formula & symmetry & case & lab value & method & average volume per atom [Å3/atom] \\
\hline
rock-salt sodium hydride & - & - & volume = 14.53 Å³/atom (diffraction) & revPBE & 14.8 \\
ordered Si$_{0.5}$Ge$_{0.5}$ & Imm2, orthorhombic & - & - & DFT (PBE) & 22.1 \\
wurtzite MgTe & P63mc & - & volume = 33.00 Å³/atom (diffraction) & PET-OMat-S (machine-learned potential) & 34.5 \\
CuZr & Cm, monoclinic & +2.4% biaxial strain in the (100) plane & - & DFT (PBEsol) & 17.1 \\